Q: What does GGA-PBEsol give for AgAlS2 (Pna21)?
A: The V/N is 20.7 Å3/atom.
Experiment gives AgAlS2 (P3m1) a volume of 18.14 Å³/atom (diffraction).

Q: What does BLYP give for KIrSe2 (R-3m)?
A: The V/N is 24.7 Å3/atom.

Task: estimate the GGA-PBEsol result for In3Ga2P4Sb (R3m).
Answer: V/N 24.9 Å3/atom

Q: What does r2SCAN meta-GGA give for rhombohedral NaSbSe2 (R-3m) (+1.5% (11-20) biaxial strain)?
A: The V/N is 26.4 Å3/atom.